Calculated properties

With DFT (PBEsol), we obtain for ScBi2FeO6 (space group R3, no. 146) (+3% biaxial strain in the (0001) plane) a volume of 13 Å³/atom.
With DFT (PBE), we obtain for Sn3SeTe2 (space group P-3m1, no. 164) (-2.25% biaxial strain in the (0001) plane) a lowest optical phonon at the zone centre (negative if imaginary) of -52.08 cm⁻¹.
With DFT (PBE), we obtain for sodium indate (space group R-3m, no. 166) (+2.4% biaxial strain in the (0001) plane) a lattice constant a of 3.365 Å, a lattice constant c of 16.39 Å, a density of 5.266 g/cm³, a mean distance to the nearest neighbour of 2.320 Å, a shortest distance from O to its first shell of neighbours of 2.260 Å and a longest distance from O to its first shell of neighbours of 2.501 Å. When unstrained NaInO2 (rhombohedral delafossite, R-3m) is measured, a = 3.235 Å (hexagonal setting).
With DFT (PBE), we obtain for Ga2CO (space group P3m1, no. 156) an energy of formation of -0.5 eV/atom.
Calculations on GaAl2AsSb2 (space group Imm2) (at 6 GPa) with DFT-LDA yield a lowest optical phonon at the zone centre (negative if imaginary) of 54.10 cm⁻¹.
With DFT (PBE), we obtain for RbInTi2O6 (space group I-42m) (at 4 GPa) a mean electron mass of 0.47 m_e.
Calculations on InGa3PAs3 (space group Pmm2, no. 25) with PET-OMAD-S (machine-learned potential) yield a volume of 23 Å³/atom.
With DFT (PBEsol), we obtain for Cd2Ta2O7 (space group Fd-3m) (+3% biaxial strain in the (110) plane) a density of 7.956 g/cm³, a mean distance to the nearest neighbour of 2.056 Å, a shortest distance from O to its first shell of neighbours of 1.941 Å, a longest distance from O to its first shell of neighbours of 2.315 Å and a strain normal to the (110) plane of -2.068 %.